## Rb2Po3 in #9, neutral Rb vacancy defect (VRb) (site 2 of 2), 30-atom cell, Rb-rich growth conditions
PBEsol results
defect formation energy: 2.39 eV

## Cs4TeHI in #107, (100) face, t_film = 8.5 Å
PBEsol results
specific surface energy: 0.20 J/m2

## shcherbinaite (V2O5), Mg incorporated on the vanadium sublattice (Mg_V), 1 of 8 replaced
r2SCAN results
length of lattice vector a: 3.545 Å
lattice parameter b: 11.65 Å
lattice parameter c: 4.420 Å
⟨d_NN⟩ (dopant site, 5-fold coordination): 1.993 Å
change in cell volume per atom: 2.313 %

## Zr3S3Se2Te in #156, Sb incorporated on the Zr sublattice (SbZr) (next to 6 S), 1 of 12 replaced
rVV10 results
near-Fermi-level density of states (DOS, window half-width ≈ 0.4 eV): 0.176 states/eV per atom

## ordered In0.625Ga0.25Al0.125N in #156
HSE06 results
calculated largest energy gap near the Fermi level: 1.285 eV
calculated electronic gap between occupied and empty levels: 1.285 eV

## Pt3Sn4 in #166
r2SCAN results
length of lattice vector a: 4.297 Å
lattice parameter c: 27.91 Å

## Li4ZnN2 in R-3m, (11-20) surface, 9.0 Å film
PBEsol results
specific surface energy: 0.87 J/m2

## In9Ga3SbSe11 in Cm, close pair
r2SCAN+D3(BJ) results
remark: doubtful: the reference from which the result counts may be unsound
defect pairing energy (negative when pairing is favourable): -0.294 eV

## Pt5Pd in P4/mmm, Fe substituting for Pd, 1 in 4
r2SCAN results
spin polarisation of the electronic states near the Fermi level: -5.08 %
max. atomic spin moment m_s: 3.604 Bohr magnetons

## SnSeTe in Pnma, (110) surface, 7.8 Å film
vdW-DF3-opt2 results
remark: doubtful: it includes the strain energy of another functional's geometry
specific surface energy: 0.33 J/m2

## Ta2VO6 in #162, (11-20) face, t_film = 10.3 Å
r2SCAN results
CBM depth below vacuum: 4.09 eV

## Sc10Ga3Sb3 in P-62m, neutral Sc-on-Sb antisite, 32-atom cell, from the pure elements
PBEsol results
defect formation energy: 3.72 eV

## Ba2Cu2CoO2S2 in #139
r2SCAN+rVV10 results
near-Fermi-level density of states (DOS, window half-width ≈ 0.4 eV): 0.126 states/eV per atom
max. atomic spin moment m_s: 2.425 Bohr magnetons
measured: ordered moment = 4.45 μB (for Co, powder neutron diffraction)

## Sc5Co4Cu in P4/mmm, (110) surface, 8.7 Å film
PBEsol results
E_vac − E_F: 3.87 eV

## cubic GaAs, Cl incorporated on the As sublattice (ClAs), 1 of 27 replaced
HSE06 results
calculated largest energy gap near the Fermi level: 1.040 eV
measured: undoped GaAs (sphalerite, F-43m): band gap = 1.42 eV (298 K)

## NiS2, nanosheet
PBEsol results
IP: 5.32 eV

## MgY2Pd3Al4 in P-4m2, neutral Y-on-Mg antisite, 40-atom cell
PBEsol results
near-Fermi-level density of states (DOS, window half-width ≈ 0.4 eV): 0.582 states/eV per atom

## Ca2LaY in P4mm, (110) surface, 10.5 Å film
r2SCAN+SOC results
E_vac − E_F: 2.77 eV

## CaV3Sb4 in Fmmm
LDA results
near-Fermi-level density of states (DOS, window half-width ≈ 0.4 eV): 0.817 states/eV per atom

## MnNi6Cd in #123
r2SCAN results
atomic volume: 11.9 Å^3/atom

## ordered In0.25Al0.75P in #160, Ti incorporated on the In sublattice (TiIn), 1 of 4 replaced
r2SCAN results
length of lattice vector a: 3.925 Å
lattice parameter c: 38.81 Å
⟨d_NN⟩ (dopant site, 4-fold coordination): 2.413 Å
change in cell volume per atom: -0.902 %

## BaPdAs in #187
rev-vdW-DF2 results
near-Fermi-level density of states (DOS, window half-width ≈ 0.2 eV): 0.668 states/eV per atom
mean carrier speed at the Fermi energy: 4.298 10⁵ m/s

## Ca2ZnNBi in #11
HSE06 results
atomic volume: 22.8 Å^3/atom

## La3NiIn3Ge2 in #189
PBEsol results
near-Fermi-level density of states (DOS, window half-width ≈ 0.2 eV): 0.543 states/eV per atom